CdInSbTe (#160)
functional: r2SCAN+rVV10
net magnetic moment: 0.00 μB per atom

Li2LuCu2Te4 (P-3m1)
functional: optB86b-vdW
density: 6.43 g/cm³
energy above competing phases: 28 meV/atom
states at Fermi level: 0.37 per eV per atom

SbSiSe3 (P-31m)
functional: Meep, on r2SCAN with the gap of HSE06
wire-grid extinction ratio at 365 nm: 46.6 dB
wire-grid transmittance at 365 nm: 60 %

YCAt (#12)
functional: r2SCAN+D4
volume: 26.1 Å³ per atom

ordered Ta₁.₅Nb₁.₅Sn (#25)
functional: DFT-r2SCAN
volume: 18.6 Å³ per atom

Ti2AlC MAX phase (P63/mmc)
functional: DFT-r2SCAN
volume: 13.9 Å³ per atom

Ag3PbGe4P6 (Fmm2)
functional: DFT-r2SCAN
volume: 20.7 Å³ per atom

BaNi₄F₁₂ (#204)
functional: r2SCAN, for the best-conducting or the mean polarisation
energy of the lowest plasmon for the best-conducting or the mean polarisation: 1.82 eV

CaMoO4 (I41/amd)
functional: DFT-HSE06
remark: without LO-TO splitting
highest zone-center phonon frequency: 973 cm⁻¹
lab value: CaMoO4 (I41/a): highest zone-centre phonon 879 cm⁻¹ (spontaneous Raman)

KSrNi₂H₆ (#225)
functional: DFT-r2SCAN
density: 4.27 g/cm³
energy above competing phases: 63 meV/atom
cohesive energy: 2.90 eV/atom
states at Fermi level: 0.24 per eV per atom

cubic perovskite BaNbO₃, (3 1 0)-oriented surface
functional: DFT-r2SCAN
surface energy: 1.46 J/m²

Bi2MgO6 (P42/mnm)
functional: r2SCANh
computed band gap: 0.97 eV
lab value: optical gap 1.61 eV (diffuse reflectance)

KCd₆ScTe₈ (#164)
functional: DFT-r2SCAN
electronic permittivity by r2SCAN: 7.12

Fe₅AlB₂ (#140), (2 1 3)-oriented surface
functional: DFT-r2SCAN
surface energy: 2.26 J/m²

HBO₂ (metaboric acid) (#4)
functional: DFT-r2SCAN
remark: without LO-TO splitting
highest zone-center phonon frequency: 3184 cm⁻¹

Zr₃GeO₈ (#121), (1 0 5)-oriented surface
functional: DFT-r2SCAN
surface energy: 1.57 J/m²